Computed values

Calculations on ThSe₂ (thorium selenide) (No. 62) with PBEsol yield a cell volume per atom of 24.7 Å³/atom. In experiments on it, the volume is 25.41 Å³/atom (diffraction).
With SevenNet-l3i5 (machine-learned potential), we obtain for B1 InAs (-0.8% (111) biaxial strain) a cell volume per atom of 23.7 Å³/atom. Measurements on unstrained InAs (F-43m) find a volume of 27.79 Å³/atom (diffraction).
With r2SCAN, we obtain for Hf3Si3As8 (Imm2) a cell volume per atom of 22.2 Å³/atom.
Calculations on BaGdSi₄ (barium gadolinium silicide) (No. 71) (+2% (010) biaxial strain) with PBEsol yield a cell volume per atom of 22.3 Å³/atom.
With SevenNet-l3i5 (machine-learned potential), we obtain for O3-CoNaO₂ (No. 166) a cell volume per atom of 9.9 Å³/atom.
With LDA, we obtain for MgZnO₂ (magnesium zinc oxide) (No. 156) a cell volume per atom of 11.4 Å³/atom.
With PBEsol, we obtain for the Ta-Nb-Ru compound Ta₅NbRu₆ (No. 12) (under 6 GPa) a cell volume per atom of 15.2 Å³/atom.
With MACE-MPA-0 (machine-learned potential), we obtain for MoGeSi (P4/mmm) (+1.5% biaxial strain in the (001) plane) a cell volume per atom of 14.9 Å³/atom.
With r2SCAN, we obtain for InAlO₃ (indium aluminum oxide) (No. 160) a cell volume per atom of 10.4 Å³/atom.
Calculations on Na2O (Pnma) (+1% uniaxial strain along [100]) with r2SCAN yield a cell volume per atom of 13.0 Å³/atom. Experimentally, unstrained Na2O (Fm-3m) has a volume of 14.25 Å³/atom (diffraction).
With PBE, we obtain for La₂Co₂AlAs (lanthanum cobalt aluminum arsenide) (No. 99) (+0.5% (001) biaxial strain) a cell volume per atom of 21.2 Å³/atom.
With PET-MAD-S 1.6 (machine-learned potential), we obtain for Mo₂Hf₂CN₃ (No. 187) (under uniaxial strain of +1.5% in the [112̄0] direction) a cell volume per atom of 11.2 Å³/atom.
Calculations on InAuSeTe (No. 160) with PBE yield a cell volume per atom of 32.2 Å³/atom.
Calculations on ZrHfSi₂O₈ (No. 8) with SevenNet-l3i5 (machine-learned potential) yield a cell volume per atom of 12.0 Å³/atom.
With PBEsol, we obtain for rutile GeO₂ (No. 136) (+1.2% (001) biaxial strain) a cell volume per atom of 9.6 Å³/atom. Experiment gives unstrained GeO2 (P42/mnm) a volume of 9.23 Å³/atom (diffraction).
Calculations on In₂GaP₃ (indium gallium phosphide) (No. 156) with PET-OMAD-S (machine-learned potential) yield a cell volume per atom of 23.6 Å³/atom.
Calculations on NbVCN (No. 156) (-1.5% (0001) biaxial strain) with SCAN yield a cell volume per atom of 9.6 Å³/atom.
With r2SCAN, we obtain for Ca2GeO4 (Pbam) a cell volume per atom of 11.9 Å³/atom. As measured, Ca2GeO4 (Pnma) has a volume of 14.46 Å³/atom (295 K, diffraction).
Calculations on the Pd-Cd compound PdCd₃ (No. 221) (under uniaxial strain of -3% in the [001] direction) with PET-OMAD-S (machine-learned potential) yield a cell volume per atom of 18.0 Å³/atom.
With LDA, we obtain for ZrHfN₂ (zirconium hafnium nitride) (No. 123) a cell volume per atom of 11.3 Å³/atom.
Calculations on CsCl-type CsH (Pm-3m) with PBE yield a cell volume per atom of 28.7 Å³/atom. In the lab, CsH (Fm-3m) shows a volume of 32.40 Å³/atom (diffraction).
Calculations on chalcopyrite SnCdP₂ with PET-OMat-S (machine-learned potential) yield a cell volume per atom of 26.2 Å³/atom.
With PBEsol, we obtain for Mg₃V₂As₃ (magnesium vanadium arsenide) (No. 155) a cell volume per atom of 16.8 Å³/atom.
With PBEsol, we obtain for Ca₂SeTe (No. 187) a cell volume per atom of 28.5 Å³/atom.
With PET-OMat-S (machine-learned potential), we obtain for Sr₂GaTaO₆ (strontium gallium tantalum oxide) (No. 87) (under uniaxial strain of -3% in the [001] direction) a cell volume per atom of 12.6 Å³/atom. In the lab, unstrained Sr2GaTaO6 (I4/m) shows a volume of 12.27 Å³/atom (298 K, diffraction).
With rVV10, we obtain for Si4C3Ge (P3m1) a cell volume per atom of 13.8 Å³/atom.
With rev-vdW-DF2, we obtain for PbO-type FeTe a cell volume per atom of 21.1 Å³/atom. Experimentally, FeTe (P63/mmc) has a volume of 17.67 Å³/atom (diffraction).
Calculations on BaSrTi2O6 (Pm) (-3% uniaxial strain along [100]) with PET-OMAD-S (machine-learned potential) yield a cell volume per atom of 12.2 Å³/atom.
Calculations on the Ti-Ta-W compound TiTaW₆ (No. 47) (+1.6% (001) biaxial strain) with PET-MAD-S 1.6 (machine-learned potential) yield a cell volume per atom of 16.5 Å³/atom.
With PET-OMAD-S (machine-learned potential), we obtain for SnSi₇ (tin silicide) (No. 215) a cell volume per atom of 21.6 Å³/atom.
Calculations on Ga₄Sb₃P (No. 215) with r2SCAN yield a cell volume per atom of 26.5 Å³/atom.
Calculations on PtRuNi₂Si₄ (platinum ruthenium nickel silicide) (No. 6) with SevenNet-0 (machine-learned potential) yield a cell volume per atom of 13.4 Å³/atom.